Q: What does r2SCAN+rVV10 give for Ga6SnTe10 [C2]?
A: The heat of formation is -0.38 eV/atom.

Q: What does r2SCAN+D4 give for Sc4SbTe3 [I4/mmm]?
A: The volumetric mass density is 5.63 g/cm³, the formation energy ΔEcp relative to the most competing phases is 51 meV per atom and the DOS(EF) is 0.57 per eV per atom.

Task: estimate the r²SCAN result for CaCu3Mn2Ru2O12 [Pn-3] (wavelength: 633, thickness: 10).
Answer: colour coordinate b* 3, chroma in the L*a*b* color space 4, flat-surface solar absorptance 67 %, visible light transmittance of a film 10 nm thick 51 %, width of the hyperbolic energy window 0.00 eV and difference in reflectivity between polarization directions at a wavelength of 633 nm 0 points

Task: estimate the r2SCAN+rVV10 result for Rb2CuSb [Cmcm].
Answer: heat of formation -0.38 eV/atom

Q: What does r2SCAN+U, at 300 K with vibrations give for NaCaMnO4 [Pnma]?
A: The V(300 K) from r2SCAN+U including phonons is 14.26 A^3/atom.

Q: What does r2SCAN+rVV10 give for orthorhombic BaCu2Se2?
A: The average volume per atom is 21.3 A^3/atom.
As measured, it has a volume of 21.78 Å³/atom (diffraction).

Q: What does r2SCAN+rVV10 give for Ta2S3 [P21/m]?
A: The average volume per atom is 17.5 A^3/atom.

Task: estimate the HSEsol result for Ag2CdSnTe4 [I-4].
Answer: calculated smallest direct band-gap energy Eg,dir 0.77 eV, calculated energy gap including spin-orbit interaction 0.52 eV, volumetric mass density 6.07 g/cm³ and formation energy ΔEcp relative to the most competing phases -12 meV per atom

Q: What does r²SCAN give for ReAl [P4/nmm]?
A: The volumetric mass density is 12.55 g/cm³, the formation energy ΔEcp relative to the most competing phases is -25 meV per atom, the E_coh per atom is 5.93 eV/atom and the DOS(EF) is 0.15 per eV per atom.

Task: estimate the r²SCAN result for MgCdZn2S4 [I-42m].
Answer: κ_lat along the a axis at 300 K from the phonon Boltzmann equation in r2SCAN 11.44 W m⁻¹ K⁻¹, lattice thermal conductivity along the b axis at 300 K (BTE, r2SCAN) 11.44 W m⁻¹ K⁻¹, c-axis κ_lat at 300 K from first-principles Boltzmann transport (r²SCAN) 10.19 W m⁻¹ K⁻¹, phonon MFP at 50% of cumulative κL at 300 K from the Boltzmann transport equation with r2SCAN 210.7 nm, isotopically pure average lattice thermal conductivity at 300 K (r2SCAN, BTE) 11.43 W m⁻¹ K⁻¹ and four-phonon contribution to the total scattering rate of heat-carrying phonons at 300 K (BTE, r2SCAN) 12.9 %

Q: What does r²SCAN give for TaV4Tc3 [Im-3m]?
A: The volumetric mass density is 10.04 g/cm³, the formation energy ΔEcp relative to the most competing phases is 93 meV per atom, the E_coh per atom is 6.02 eV/atom and the DOS(EF) is 0.40 per eV per atom.

Q: What does linear response in r2SCAN give for Tc2Si [Pnma] (spin-orbit: if heavy)?
A: The dimensionless e-ph coupling constant is 0.84.

Q: What does r²SCAN give for Zr6ZnSn [Pm-3]?
A: The total magnetic moment per atom is 0.00 Bohr magnetons per atom.

Task: estimate the DD-r2SCANH with spin-orbit coupling result for wurtzite-derived Zn2PN3.
Answer: smallest vertical gap relative to the band gap Eg, both from DD-r2SCANH 0.80 eV

Task: estimate the r²SCAN result for a LaNi2In2(111) slab [P4/nmm] (no spin).
Answer: E_surf 1.02 J/m2

Task: estimate the r²SCAN result for ZnAl2S4 (zinc aluminum sulfide) [Fd-3m].
Answer: bulk modulus K 95 GPa

Q: What does r2SCAN+rVV10 give for a Ba3Pb2(BO3)3Cl(010) slab [C2221]?
A: The E_surf is 0.70 J/m2.

Q: What does r²SCAN give for MnFe6Ge [Cmmm]?
A: The bulk modulus K is 147 GPa.

Q: What does r²SCAN give for Bi2O2(C4O4) [C2/m]?
A: The total magnetic moment per atom is 0.00 Bohr magnetons per atom.

Task: estimate the r²SCAN result for Y2Pt3Cu [P63/mmc].
Answer: volumetric mass density 12.66 g/cm³, formation energy ΔEcp relative to the most competing phases 24 meV per atom, E_coh per atom 5.90 eV/atom and DOS(EF) 0.39 per eV per atom

Task: estimate the HSE result for Bi4In2S9 [P-3c1].
Answer: calculated band gap 1.26 eV

Q: What does HSE give for Sr4Ta2O9 [P-3c1]?
A: The calculated smallest direct band-gap energy Eg,dir is 5.79 eV, the volumetric mass density is 6.21 g/cm³ and the formation energy ΔEcp relative to the most competing phases is 34 meV per atom.

Q: What does r²SCAN give for YBO3 (yttrium orthoborate) [Cmcm]?
A: The heat of formation is -3.38 eV/atom.

Q: What does r2SCAN+rVV10 give for Ta5Se2 [I4/mmm]?
A: The average volume per atom is 18.8 A^3/atom.